TiSe (Pnma): calculated and measured properties

Volume
- calculated, HSE06: 17.19 Å³/atom
- calculated, SevenNet-0 (machine-learned potential): 17.6 Å³/atom
- calculated, r2SCAN+rVV10: 17.38 Å³/atom
- calculated, BEEF-vdW: 17.8 Å³/atom
- calculated, optB86b-vdW: 17.31 Å³/atom
- calculated, PET-MAD-S 1.6 (machine-learned potential): 17.51 Å³/atom
- calculated, LDA: 16.49 Å³/atom
- calculated, r²SCAN: 17.55 Å³/atom
- calculated, PET-OMat-S (machine-learned potential): 17.58 Å³/atom
- calculated, PET-OMAD-S (machine-learned potential): 16.83 Å³/atom
- calculated, r2SCAN+D3(BJ)-ATM+SOC: 17.26 Å³/atom
- calculated, GGA-PBEsol: 16.85 Å³/atom
- calculated, MACE-MPA-0 (machine-learned potential): 17.63 Å³/atom
- calculated, GGA-PBE: 17.61 Å³/atom
- experiment: 17.56 Å³/atom (diffraction)